Formula	Space group	Case	measured	Method	Calculated energy gap [eV]
tetragonal GaAlBi2	P-4m2, tetragonal	-	-	B3LYP	0.48
Sc2InGa2N5	Immm	-	-	r2SCAN meta-GGA	1.66
rhombohedral Cd5SeTe4	R3m, rhombohedral	+1.6% equibiaxial strain in (0001), other strain components zero	unstrained Cd5SeTe4 (alloy, F-43m): band gap = 1.43 eV (photoluminescence)	GGA-PBE	0.29
tetragonal zirconium(IV) silicate (ZrSiO4)	P-4m2, tetragonal	-	ZrSiO4 (amorphous): band gap = 6.0 eV	GGA-PBE	2.15
rhombohedral Sr3Bi2O8	R-3m, rhombohedral	at the lattice parameters of Sr3V2O8	-	GGA-PBEsol	1.24
monoclinic SrZrNi4P4	C2/m, monoclinic	(100) in-plane biaxial strain of -1%	-	r2SCAN meta-GGA	0.00
cubic sodium hexafluorogallate (Na3GaF6)	Fm-3m, cubic	at the lattice parameters of Na3InF6	-	GW (G0W0@PBEsol)	9.13
monoclinic FeC2N2Te2	C2/m, monoclinic	-	-	DFT-LDA	0.42